Simulation summary

With DFT-HSE06, we obtain for RaPb$_4$Se$_5$ (radium lead selenide) (space group Immm) a calculated band gap of 1.49 eV.
Calculations on NaTbSe$_2$ (sodium terbium selenide) (space group R$\bar{3}$m) with DFT-HSE06 (remark: 4f levels left out) yield a calculated band gap of 2.59 eV.
With r2SCAN+U+rVV10, we obtain for Cu$_3$NiCl$_8$ (copper nickel chloride) (space group C2/m) a calculated band gap of 0.59 eV.
Calculations on Ag$_3$CuS$_2$ (silver copper sulfide) (space group I4$_1$/a) with DFT-HSE06 yield a calculated band gap of 1.94 eV. In experiments on Ag3CuS2 (room-temperature tetragonal, I41/amd), the band gap is 1.05 eV (powder, 300 K, diffuse reflectance).
Calculations on AgBr$_2$I (space group C2/m) with DFT-HSE06 yield a calculated band gap of 1.33 eV.
Calculations on K2CrMoN4 (space group P1) with DFT-HSE06 yield a calculated band gap of 1.28 eV.
Calculations on AgVO$_3$·H$_2$O (space group Pnma) with DFT-HSE06 yield a calculated band gap of 3.33 eV.
Calculations on AgFeO$_6$Si$_2$ (space group C2/c) with DFT-HSE06 yield a calculated band gap of 3.32 eV.